Simulation summary

At the PBEsol level, AuAl [Pnma] shows an average volume per atom of 17.1 Å^3/atom.

According to PET-OMat-S (machine-learned potential), FePtPdNi [No. 160] has an average volume per atom of 13.7 Å^3/atom.

According to PBEsol, Sc4GaC2Bi [No. 187] has an average volume per atom of 17.6 Å^3/atom.

According to HSE06, Ba3Mg3In2Ge [No. 189] has an average volume per atom of 32.9 Å^3/atom.

At the MACE-MPA-0 (machine-learned potential) level, NiPS [No. 14] shows an average volume per atom of 14.7 Å^3/atom. Measurements on NiPS (P213) find a volume of 14.16 Å³/atom (diffraction).

According to HSE06, V9Mo [No. 12] has an average volume per atom of 13.3 Å^3/atom.

At the SevenNet-0 (machine-learned potential) level, RuTlF6 [No. 166] shows an average volume per atom of 16.8 Å^3/atom.

According to r²SCAN, MgAg2Cu [No. 69] has an average volume per atom of 16.0 Å^3/atom.

At the PET-OMat-S (machine-learned potential) level, ZrNiBi [No. 216] shows an average volume per atom of 20.6 Å^3/atom.

According to r2SCAN+rVV10, Na4UO5 [I4/m] has an average volume per atom of 12.7 Å^3/atom.

At the HISS level, Nb5W3 [No. 65] shows an average volume per atom of 16.9 Å^3/atom.

At the SevenNet-l3i5 (machine-learned potential) level, MoAl4 [No. 8] shows an average volume per atom of 16.2 Å^3/atom.